Calculated properties

formula	symmetry	case	observed	theory	remark	magnetic moment per atom [μB per atom]
Co1 Fe1	Amm2, No. 38	-	Fe0.5Co0.5 (Pm-3m): saturation moment per atom = 2.42 μB (magnetization)	DFT-HSE06	doubtful: it relaxed to a cell whose proportions differ from the given one's by over 8%	2.53
LiCo2GaO4	I-42m	-	-	DFT-r2SCAN	not the ground state	0.75
VTi2Se6	R-3	-	-	rVV10	-	0.13
CdI2-type VI2	-	+1.5% uniaxial strain along [1-100]	-	DD-RSH-CAM	-	1.00
Co1 Cu1 Pt2	C2/m, No. 12	-	-	DFT-PBEsol	-	0.56
Ba1 Cu3 O4	Cmmm, No. 65	+2% biaxial strain in the (010) plane	-	DFT-r2SCAN	-	0.12
Eu2O2Se	P-3m1	-2% uniaxial strain along [11-20]	-	DFT-r2SCAN	-	2.40
F6 Fe1 La1	Fm-3m, No. 225	-1.6% biaxial strain in the (110) plane	-	CAM-B3LYP	-	0.62
Co2 Ga3 Mn1	P4/mmm, No. 123	-	-	DFT-PBEsol	-	0.40
Br6 Ti1 V1	P-31m, No. 162	-	-	DFT (LDA)	-	0.00
Cd2 Mn1 S3	P6_3mc, No. 186	on the lattice of Cd2ZnS3	-	DFT (LDA)	-	0.83
Gd1 Mn3 Ti2	P4/mmm, No. 123	-	-	PBEsol+U	not the ground state	1.78
Ca1 Cu1 F4	P2_1/c, No. 14	-	-	MVS	-	0.17
Co1 O3 Si1	Pmma, No. 51	-	-	B1WC	-	0.60
Al1 Mn1 Ru2	R-3m, No. 166	-	-	DFT-HSE06	-	0.00
Pd3 Ti1 Zn2	P4/mmm, No. 123	-	-	optB86b-vdW	-	0.05
Co1 Cu4 Ta1	F-43m, No. 216	on the lattice of TaIrCu4	-	DFT-PBEsol	-	0.01
Mn1 Nb1 Te4	P2/m, No. 10	on the lattice of IrMnTe4	-	N12	-	0.58
Fe7 Mn1	Fm-3m, No. 225	-	-	DFT (LDA)	-	0.00
Fe1 Mn1 Pt2	I-4m2, No. 119	-	-	DFT-HSE06	-	0.20
Cl4 Cu2 Fe1	I-42m, No. 121	-	-	DFT-r2SCAN	-	0.00
CaMn2P2	P-3m1	+1.5% uniaxial strain along [0001], other dimensions held	-	r2SCAN+SOC	-	1.26
S2 Se2 V1 W1	P3m1, No. 156	-	-	DFT-r2SCAN	-	0.16
Al1 Gd1 O3	R-3c, No. 167	-	-	LDA+U	-	1.40
Fe1 Sb1 V1	P6_3/mmc, No. 194	+3% uniaxial strain along [1-100]	-	DFT-PBEsol	doubtful	0.00
Fe2 S4 Sr1	I4/m, No. 87	on the lattice of BaFe2S4	-	DFT-HSE06	-	0.00
Ba1 Fe1 La1 O4	I4mm, No. 107	-	-	MGGAC	-	0.69
Co2 Pt1 Ti1	P4/mmm, No. 123	-	-	WC	-	0.44
Mg2 Mn2 S3 Se1	R3m, No. 160	-	-	DFT-HSE06	not the ground state	1.25
Co1 Ge4 La2 Mn3	C222, No. 21	-	-	HSEsol	-	1.37
CoNi2	I4/mmm	+0.5% biaxial strain in the (001) plane	-	DFT (LDA)	-	1.01
Ca1 Mo2 O4	I4_1/amd, No. 141	-	-	DFT (LDA)	-	0.00